Simulation summary

Cu5SnAs [#123], P-on-As substitution (P(As)), substituted fraction x = 1/4 | r²SCAN+SOC | density of states within about 0.4 eV of the Fermi energy 0.259 states/eV per atom
ZrRuSi [#9], neutral Ru-on-Zr antisite defect (Ru(Zr)) (11-fold site), 36-atom simulation cell | DFT-PBEsol (remark: doubtful: the average over energy may be far from the value at the Fermi level itself, and can even change the other way) | density of states within about 0.4 eV of the Fermi energy 0.459 states/eV per atom
YPt3Ni2 [#191], neutral interstitial H atom (H(i)), 36-atom simulation cell | DFT-r2SCAN | density of states within about 0.4 eV of the Fermi energy 0.803 states/eV per atom
Sc4GeTe3 [Cmmm], In substituting for Ge, 1 in 4 | DFT-PBEsol | density of states within about 0.4 eV of the Fermi energy 0.478 states/eV per atom
SrYPt2P2 [#164] | r²SCAN+SOC | density of states within about 0.4 eV of the Fermi energy 0.296 states/eV per atom
YAg4Al8 [C2/m], neutral Ag vacancy, 26-atom cell | vdW-DF3-opt1 | density of states within about 0.4 eV of the Fermi energy 0.321 states/eV per atom
Mg5Rh4Ga2 [P-1], neutral Rh vacancy (11-fold site), 33-atom cell | BEEF-vdW | density of states within about 0.4 eV of the Fermi energy 0.302 states/eV per atom
Hf2NbMo3 [#166] | TM | density of states within about 0.4 eV of the Fermi energy 0.724 states/eV per atom
Nb4Al2CN [#164] | DFT-r2SCAN | density of states within about 0.4 eV of the Fermi energy 0.331 states/eV per atom
Ca5Pd2Ge [#69] | DFT-HSE06 | density of states within about 0.4 eV of the Fermi energy 0.438 states/eV per atom
Ba3Ti2O6 [#139] | DFT-PBEsol | density of states within about 0.4 eV of the Fermi energy 0.435 states/eV per atom | shear modulus (VRH average) 54.70 GPa | E_VRH 140.6 GPa | elastic constant C11 204.6 GPa | elastic constant C12 105.4 GPa | elastic constant C13 61.92 GPa
MoNbAs3 [#12] | HLE17 | density of states within about 0.4 eV of the Fermi energy 0.523 states/eV per atom
hexagonal ditantalum nitride [#162], Ba-on-Ta substitution (Ba(Ta)), substituted fraction x = 1/18 | DFT-r2SCAN | density of states within about 0.4 eV of the Fermi energy 0.340 states/eV per atom
Hf6FeGe2 [P31m], neutral Hf interstitial, 27-atom cell | DFT-r2SCAN | density of states within about 0.4 eV of the Fermi energy 0.772 states/eV per atom
Hf3NbTi2C6 [#12] | r²SCAN+SOC | density of states within about 0.4 eV of the Fermi energy 0.184 states/eV per atom
Ti2CSn [#12] | DFT-HSE06 | density of states within about 0.4 eV of the Fermi energy 0.464 states/eV per atom | shear modulus (VRH average) 68.78 GPa | E_VRH 177.9 GPa | Voigt-Reuss-Hill Poisson ratio ν_VRH 0.293 | longitudinal acoustic velocity (polycrystalline average) 6.099 km s⁻¹ | aggregate shear-wave velocity VS 3.297 km s⁻¹; vs measured: Ti2CSn (P63/mmc): shear modulus 83.9 GPa, Young's modulus 207.4 GPa, Poisson's ratio 0.24
Ti8Ir2Ga [#12] | DFT (LDA) | density of states within about 0.4 eV of the Fermi energy 1.140 states/eV per atom
Pd6Sn2P [#157] | r²SCAN+D3(BJ)-ATM+SOC | density of states within about 0.4 eV of the Fermi energy 0.269 states/eV per atom
Al3B4N6As [#160], Ge-on-B substitution (Ge(B)) (site 1 of 4), with 25% germanium | HISS | density of states within about 0.4 eV of the Fermi energy 0.124 states/eV per atom
Fe2CoPd [#123], Pt-on-Pd substitution (Pt(Pd)) (site 1 of 2), with 16.7% platinum | mBEEF | density of states within about 0.4 eV of the Fermi energy 0.576 states/eV per atom | spin polarization P close to the Fermi level -57.73 % | net spin magnetic moment per cell 49.17 Bohr magnetons | largest atomic spin magnetic moment 3.227 Bohr magnetons
CoNi2Cu5 [#6], neutral Ni-on-Co antisite defect (Ni(Co)), 32-atom simulation cell | BEEF-vdW | density of states within about 0.4 eV of the Fermi energy 0.815 states/eV per atom | spin polarization P close to the Fermi level -44.11 % | net spin magnetic moment per cell 7.767 Bohr magnetons | largest atomic spin magnetic moment 1.685 Bohr magnetons
RhPtSi [#216], neutral Pt-on-Rh antisite defect (Pt(Rh)), 48-atom simulation cell | MS-PBEl | density of states within about 0.4 eV of the Fermi energy 0.286 states/eV per atom
Pd13Te3 [Fd-3m], Se substituting for Te (site 1 of 2), 1 in 6 | r²SCAN+SOC | density of states within about 0.4 eV of the Fermi energy 0.598 states/eV per atom
BaPtZn [#194], In-on-Zn substitution (In(Zn)), substituted fraction x = 1/12 | DFT-PBEsol | density of states within about 0.4 eV of the Fermi energy 0.469 states/eV per atom
YPd6Ga4 [#187], neutral Ga vacancy (V(Ga)) (9-fold site), 33-atom simulation cell | DFT-HSE06 | density of states within about 0.4 eV of the Fermi energy 0.328 states/eV per atom
BaPt2Cu3 [#191] | DFT-r2SCAN | density of states within about 0.4 eV of the Fermi energy 0.365 states/eV per atom | shear modulus (VRH average) 43.93 GPa | E_VRH 116.5 GPa | elastic constant C11 144.0 GPa | elastic constant C12 78.82 GPa | elastic constant C13 90.65 GPa
V6Ga2C [#139], neutral vanadium vacancy (Vac(V)) (14-fold site), 36-atom simulation cell | DFT-r2SCAN (remark: doubtful: the average over energy may be far from the value at the Fermi level itself, and can even change the other way) | density of states within about 0.4 eV of the Fermi energy 0.738 states/eV per atom
TiMo3S6Se2 [#25], neutral S vacancy (V(S)) (next to 2 Mo and 1 Ti), 24-atom simulation cell | mBEEF | density of states within about 0.4 eV of the Fermi energy 0.206 states/eV per atom
Pt2CuAl [#139], neutral Pt vacancy (V(Pt)), 32-atom simulation cell | r²SCAN-L | density of states within about 0.4 eV of the Fermi energy 0.261 states/eV per atom
TiMoS2Se2 [#6], neutral Ti-on-Mo antisite defect (Ti(Mo)) (next to 5 S and 1 Se), 24-atom simulation cell | rVV10 | density of states within about 0.4 eV of the Fermi energy 0.467 states/eV per atom
Sc2Ru3In [Cmmm], neutral In-on-Sc antisite, 24-atom cell | vdW-DF-cx | density of states within about 0.4 eV of the Fermi energy 0.979 states/eV per atom
MgLaPt [#129] | TM | density of states within about 0.4 eV of the Fermi energy 0.691 states/eV per atom